Calculated properties

According to PBEsol, PbSiCSn (space group Cm) (at 0.5 GPa) has an atomic volume of 20.2 Å^3/atom.
When In2O3 (R-3c) is measured, the volume is 12.61 Å³/atom (diffraction). At the MACE-MPA-0 (machine-learned potential) level, In2O3 (space group Fdd2) shows an atomic volume of 12.7 Å^3/atom.
At the MACE-MPA-0 (machine-learned potential) level, La3Pb (space group Pm-3m) shows an atomic volume of 32.7 Å^3/atom.
According to PBEsol, ordered Sc0.5Al0.5N (space group C2/m) (under biaxial strain of +0.8% in the (010) plane) has an atomic volume of 9.9 Å^3/atom.
According to LDA, Ga6O (space group R-3m) has an atomic volume of 20.2 Å^3/atom.
At the MACE-MPA-0 (machine-learned potential) level, Ta6O (space group C2/m) shows an atomic volume of 16.7 Å^3/atom.
According to LDA, In2SbF (space group P-6m2) has an atomic volume of 22.3 Å^3/atom.
At the PBE+D3(BJ) level, RbAsF6 (space group R-3) (under 3 GPa) shows an atomic volume of 14.5 Å^3/atom.
According to LDA, Al3B3N5As (space group Amm2) has an atomic volume of 12.0 Å^3/atom.
When PdSe (P42/mbc) is measured, the volume is 19.50 Å³/atom (153 K, diffraction). At the PBEsol level, PdSe (space group Fm-3m) shows an atomic volume of 17.6 Å^3/atom.
At the PBEsol level, Ba4ZrO6 (space group R-3c) shows an atomic volume of 18.0 Å^3/atom.
At the PBE level, Na4AgCl5 (space group Immm) (uniaxially strained by -0.5% along [010]) shows an atomic volume of 22.7 Å^3/atom.